Simulation summary

Bi2Pd4Sb2Sr3 in P-3m1
functional: r2SCAN
density of states N(E) averaged over approximately EF ± 0.4 eV: 0.323 states/eV per atom

InMg2Rh3 in P4/mmm, (110) face, 6.6 Å thick film
functional: r2SCAN+SOC
surface energy γ: 1.7 J/m2

wurtzite-stannite Ag2GeS4Zn, (110) face, 10.2 Å thick film
functional: vdW-DF2
electron affinity χ: 4.2 eV

Au3Cu in C2/m, Au-site Pt (site 2 of 3), 1 of 24 replaced
functional: r2SCAN
lattice parameter along the a axis: 5.635 Å
unit cell dimension b: 5.631 Å
lattice parameter c: 8.579 Å
average of the 12 shortest interatomic distances from the doping site: 2.801 Å
volume change per atom: -0.593 %

wurtzite-stannite Cu2MgSe4Si
functional: DD-r2SCANH
calculated largest spacing between adjacent energy levels near the Fermi level: 2.356 eV
calculated HOMO-LUMO gap: 2.356 eV

BiGdO4 in C2/c
functional: PBEsol
lattice parameter along the a axis: 7.236 Å
unit cell dimension b: 11.14 Å
lattice parameter c: 5.260 Å

hexagonal BN, 2D sheet, N = 2 layers
functional: r2SCAN+rVV10
cleaving energy: 0.4 J/m2

AsPt3Y in I4mm
functional: HISS
calculated energy band gap: 0.0 eV

karelianite (O3V2)
functional: PBEsol
remark: doubtful
average volume per atom: 9 Å3/atom
experiment: volume = 9.88 Å³/atom (diffraction)

pyrite-type N2Si, Si-site Co, 1 of 16 replaced
functional: DSH
calculated HOMO-LUMO gap: 3.405 eV
total magnetic moment per cell: 1 Bohr magnetons
largest local spin magnetic moment μ_spin: 1.582 Bohr magnetons

GePdTi in P6_3mc
functional: r2SCAN
density of states N(E) averaged over approximately EF ± 0.2 eV: 0.364 states/eV per atom

ordered Cd0.25Zn0.75S0.25Te0.75 in Amm2
functional: BEEF-vdW
vt (polycrystal): 1.943 km/s
Debye temperature from elastic constants: 209.8 K

Ca4MgSe5 in R-3m, neutral O interstitial, 30-atom cell
functional: r2SCAN
displacement d_max of the most displaced host atom: 0.513 Å

Cd2O6SbY in R3, neutral Y-site vacancy, 40-atom cell, μi = μi(pure element)
functional: r2SCAN+D3(BJ)-ATM
remark: doubtful: it includes the strain energy of another functional's geometry
E_form: 14.5 eV

MnPtCuAl, (110) film, about 11 Å thick, with Ga for the outermost Al
functional: PBEsol
density of states N(E) averaged over approximately EF ± 0.2 eV: 0.449 states/eV per atom
spin polarisation near the Fermi level: -13.67 %
largest local spin magnetic moment μ_spin: 3.920 Bohr magnetons

LiAgC2 in P-6m2, (11-20) surface, 5.6 Å film
functional: optB88-vdW
electron affinity χ: 4.1 eV